DFT results

formula & symmetry & case & lab value & functional & remark & result \\
\hline
GeO8Sn3(001) & Immm & 10.0 Å film & - & PBEsol & - & surface energy σ 1.13 J/m^2 \\
AgAu2Ca2In3Y(010) & Amm2 & 6.8 Å film & - & PBEsol & - & surface energy σ 1.04 J/m^2 \\
Pt3Si & Pnma & (001) surface, 8.3 Å film & - & PBEsol & - & calculated E_g 0.00 eV \\
CrF6La & Fm-3m & - & - & r²SCAN & - & average volume per atom 19.0 Å3/atom \\
CaYCuTe3 & P21/m & (010) surface, 6.3 Å film & - & BLYP & - & ionization potential 3.73 eV \\
TiSe2 (titanium(IV) selenide) & Fd-3m & (001) facet, 5.0 Å film & - & HISS & - & electron affinity (EA) 4.76 eV \\
high-pressure hexagonal dilithium carbonate & - & - & Li2CO3 (C2/c): optical gap 7.5 eV (roughly, between 7.1 and 7.6 eV by the onset's assumed shape, at 295 K, by reflection electron energy loss spectroscopy) & SCAN+rVV10 & - & calculated widest DOS gap near the Fermi level E_F 4.372 eV; calculated energy gap between occupied and unoccupied states 4.372 eV \\
Bi3InTe6 & Cm & Sb_Te defect (site 6 of 6), 1 in 18 & - & HSE06+D3(BJ) & - & calculated energy gap between occupied and unoccupied states 0.000 eV \\
TlPO3 (thallium(I) metaphosphate) & P2_1/c & Va_O^{0} defect (site 3 of 3), 40-atom cell & - & r2SCAN+rVV10 & - & calculated widest DOS gap near the Fermi level E_F 4.057 eV; calculated energy gap between occupied and unoccupied states 4.057 eV \\
NiPd2Sc & P4/mmm & - & - & HSE06 & doubtful: it includes the strain energy of another functional's geometry & E_form -0.80 eV atom⁻¹ \\
SrGe2I6 & - & neutral I vacancy (next to 1 Ge and 2 Sr) in a sheet, 27-atom cell, from the pure elements & - & GAM & doubtful: it includes the strain energy of another functional's geometry & formation energy 2.37 eV \\
Au2Nb & P6/mmm & Ti_Au defect, 1 in 18 & - & PBEsol & doubtful & substitution energy 0.62 eV \\
Al2InN3 & R3 & - & - & r²SCAN & - & lattice parameter a 5.622 Å; lattice constant c 15.80 Å \\
Cd2SSe & P3m1 & (11-20) surface, 8.4 Å film & - & r²SCAN & - & electron affinity (EA) 4.11 eV \\
Mg2Rh3Si & Cmmm & - & - & r²SCAN & - & density of electronic states g(E) within roughly 0.4 eV on either side of the Fermi level 0.231 states/eV per atom \\
MnFe3PdNi5 & Pmm2 & - & - & PBEsol & - & ν_VRH 0.238; polycrystalline longitudinal sound velocity 4.902 km/s; transverse wave speed c_T in a polycrystalline solid 2.876 km/s; Debye temperature Θ_D from the average sound velocity 423.6 K \\
KInW2O8 (potassium indium double tungstate) & P-3m1 & K_i^{0} defect, 36-atom cell & - & r²SCAN & - & largest displacement of a host atom 0.149 Å \\
MoN4Ta2W & P3m1 & - & - & r²SCAN & - & density of electronic states g(E) within roughly 0.4 eV on either side of the Fermi level 0.293 states/eV per atom \\
Ca2AsI & R-3m & - & - & HSE06 & - & calculated minimum direct band gap 2.647 eV \\
Zr2Ru3PdSi3 & Amm2 & (010) surface, 21.7 Å film & - & HSE12s & - & density of electronic states g(E) within roughly 0.2 eV on either side of the Fermi level 0.412 states/eV per atom \\
Ag7Co9 & P3m1 & - & - & EAM (force field) & - & Voigt–Reuss–Hill shear modulus 48.09 GPa; VRH Young's modulus 129.8 GPa; C11 215.2 GPa; C12 124.1 GPa; C13 96.81 GPa; C33 230.0 GPa \\
ScMoO2 & R-3m & (11-20) surface, 9.1 Å film & - & MACE-MPA-0 (machine-learned potential) & - & surface energy σ 0.73 J/m^2 \\
NdTe3 & Cmcm & sheet, 1 layer & - & rVV10 & doubtful & vacuum work function 5.23 eV \\
N5Ti2W3 & P-6m2 & Va_W^{0} defect (site 1 of 2), 40-atom cell & - & HSE06 & - & density of electronic states g(E) within roughly 0.4 eV on either side of the Fermi level 0.235 states/eV per atom \\
Hf3S5Se5Ta2 & P3m1 & Cu_i^{0} defect, 45-atom cell & - & rev-vdW-DF2 & - & density of electronic states g(E) within roughly 0.4 eV on either side of the Fermi level 0.367 states/eV per atom \\
Bi2Se2Te(100) & Immm & 12.7 Å film & - & r2SCAN+D3(BJ) & - & ionization potential 5.35 eV \\
Cr2V3 & I4/mmm & Fe_Cr defect, 1 in 10 & - & r2SCAN+rVV10 & - & density of electronic states g(E) within roughly 0.4 eV on either side of the Fermi level 1.034 states/eV per atom \\
Ag3Al2Au8(010) & Cmmm & 7.5 Å film & - & r²SCAN & - & surface energy σ 1.12 J/m^2 \\
Mg3MoN3(001) & Cmcm & 8.9 Å film & - & r²SCAN & - & vacuum work function 3.18 eV \\
In5N2PAs2 & Cm & neutral As vacancy (site 1 of 2), 30-atom cell, from the pure elements & - & HSE06 & doubtful: it includes the strain energy of another functional's geometry & formation energy 1.03 eV \\
La5Zn3 & P4/mmm & Ga substituting for Zn (site 1 of 2), 1 in 12 & - & r²SCAN & - & lattice parameter a 3.842 Å; lattice constant c 15.62 Å; mean dopant–neighbour distance over the 8 closest atoms 3.217 Å; per-atom volume change ΔV/V_0 -0.103 % \\
NiV2S4 & C2/m & (010) surface, 6.3 Å film & - & SevenNet-l3i5 (machine-learned potential) & - & surface energy σ 0.51 J/m^2 \\